DFT results

NiRu3Sc2 (#166) was studied in r2SCAN meta-GGA, where its DOS near E_F (about ±0.4 eV) equals 0.770 states/eV per atom.
KHO (#14) was studied in HSE06 hybrid DFT (remark: doubtful: the cells may differ in a second way, such as a distortion that only some of them made, so their differences needn't come from the stated change), where its calculated max. energy gap near E_F equals 5.467 eV and its calculated electronic gap between occupied and empty levels equals 5.467 eV.
Within PBE0-1/3, strontium tungstate (#15) is found to have a calculated max. energy gap near E_F of 7.815 eV and a calculated electronic gap between occupied and empty levels of 7.815 eV.
As measured, GaCo2Ta (Fm-3m) has a volume of 12.99 Å³/atom (diffraction). L21 GaCo2Ta was studied in SCAN, where its average volume per atom equals 13 Å³/atom.
Within HSEsol, the (10-10) surface of InAuNi2 (#183) (14.6 Å film) is found to have a workfunction of 4.5 eV.
Within rev-vdW-DF2, CrGaSe3 (Cmc21) is found to have a net magnetic moment μ of 0.6 μB per atom.
When bulk Pb2KC2O6F (P63/mmc) is measured, the band gap is 3.9 eV (UV-vis absorption edge). Within vdW-DF-C09, a nanosheet of Pb2KC2O6F (#194) (1 layer) is found to have a calculated VBM–CBM gap of 3.1 eV.
Within HSE06 hybrid DFT, the (001) surface of SrRhAs (P213) (9.7 Å film) is found to have a workfunction of 3.5 eV.
The (110) surface of IrTaSi (#62) (9.7 Å film) was studied in DFT-LDA, where its workfunction equals 4.7 eV.
A neutral As vacancy in Ba2ZnAsSb (P21/m) (30-atom cell) was studied in HSE06 hybrid DFT, where its calculated max. energy gap near E_F equals 1.000 eV and its calculated electronic gap between occupied and empty levels equals 0.000 eV.
In the lab, undoped ZnIn2Se4 (phase not stated) shows a band gap of 1.82 eV (one of three discrepant reported values). Within HSE06 hybrid DFT, neutral antisite Zn on the In sublattice in zinc indium selenide (#111) (28-atom cell) is found to have a calculated max. energy gap near E_F of 1.742 eV and a calculated electronic gap between occupied and empty levels of 0.000 eV.
Within DFT (PBEsol), a neutral Zr vacancy (site 3 of 3) in Cu3Zr5 (#123) (32-atom cell, Cu-rich) is found to have a formation energy of 2.7 eV.
A sheet of HfZrSn2Se8 was studied in DFT (PBEsol) (remark: doubtful), where its workfunction equals 5.8 eV.
Substitutional P on the N site (site 4 of 4) in ordered Ta0.75Nb1.25CN (#8) (1 in 12) was studied in r2SCAN meta-GGA, where its unit-cell edge length a equals 10.09 Å, its unit-cell parameter b equals 4.450 Å, its lattice parameter c equals 8.960 Å, its average bond length at the dopant site (6 nearest neighbors) equals 2.440 Å and its per-atom volume change ΔV/V_0 equals 2.322 %.
The (11-20) surface of indium bismuthide (#187) (5.1 Å film) was studied in DFT (PBEsol), where its workfunction equals 3.7 eV.
The (100) surface of uranium dibismuthide (#129) (4.4 Å film) was studied in PET-OMat-S (machine-learned potential) (remark: not the ground state), where its surface energy γ equals 0.6 J m-2.
Within vdW-DF, the (11-20) surface of Ge2Si7C (#160) (5.6 Å film) is found to have a DOS near E_F (about ±0.2 eV) of 0.342 states/eV per atom.
The (10-10) surface of HfMo2N3 (P6322) (8.7 Å film) was studied in WC, where its calculated VBM–CBM gap equals 0.0 eV.
FeMnB8 (#10) was studied in v2-sregTM, where its net magnetic moment μ equals 0.0 μB per atom.
Within DFT-LDA, substitutional Te on the As site (next to 1 Al and 3 Ga) in Al4Ga2N3As3 (#156) (1 in 9) is found to have a DOS near E_F (about ±0.4 eV) of 0.120 states/eV per atom.
Within optB88-vdW, the (10-10) surface of Al2Co3Mo3 (#155) (4.0 Å film) (remark: doubtful: it includes the strain energy of another functional's geometry) is found to have a surface energy γ of 2.3 J m-2.
Within r2SCAN meta-GGA, the (110) surface of pyrite-type lead(IV) oxide (3.8 Å film) is found to have a calculated minimum vertical band gap of 1.191 eV.
Within HSE06 hybrid DFT, Mg12RhIn3 (P4/mmm) is found to have a DOS near E_F (about ±0.4 eV) of 0.372 states/eV per atom.
Within DFT-LDA, the (11-20) surface of SnRh (#194) (7.8 Å film) is found to have a workfunction of 4.7 eV.
Neutral antisite Zr on the Pd sublattice in InPdZrLi (#216) (32-atom cell) was studied in r2SCAN meta-GGA (remark: doubtful: the moment doesn't fit the electron count, so bands are partly filled on this k-mesh), where its calculated electronic gap between occupied and empty levels equals 0.000 eV.
A film with its surfaces parallel to the (001) planes of AlPt6Y2 (about 12 Å thick (on the ordered crystal's own axes), with Pd for the outermost Pt) was studied in r2SCAN meta-GGA, where its DOS near E_F (about ±0.2 eV) equals 0.375 states/eV per atom.
Substitutional Bi on the Po site in MgSr2PoO6 (#12) (1 in 4) was studied in r2SCAN meta-GGA, where its unit-cell edge length a equals 9.952 Å, its unit-cell parameter b equals 5.707 Å, its lattice parameter c equals 5.791 Å, its average bond length at the dopant site (6 nearest neighbors) equals 2.081 Å and its per-atom volume change ΔV/V_0 equals 0.398 %.
Within LC-ωPBE, ordered ZnS0.25Te0.5Se0.25 (#6) (remark: doubtful: it includes the strain energy of another functional's geometry) is found to have an E_mix (ref. Zn4STe3 and Zn4SSe3, both R3m) of 10.54 meV atom⁻¹.
Within DFT (PBEsol), the (11-20) surface of Cu3Ni (#187) (5.0 Å film) is found to have an average nearest-neighbor distance of 2.398 Å, a height difference between the highest and lowest nuclei in the film of 3.593 Å and a shortest interatomic distance of 2.344 Å.
Within EV93, RbCdIrCl6 (C2) is found to have a calculated VBM–CBM gap of 2.4 eV.
The (001) surface of BaSO4 (Pnma) (7.1 Å film) was studied in vdW-DF3-opt2, where its ionisation energy equals 6.9 eV.
Within r2SCAN meta-GGA, a film with its surfaces parallel to the (10-10) planes of Pt2Fe (about 15 Å thick) is found to have a DOS near E_F (about ±0.2 eV) of 0.578 states/eV per atom, a spin polarization near the Fermi level of -40.13 % and a maximum site-projected spin moment of 3.482 Bohr magnetons.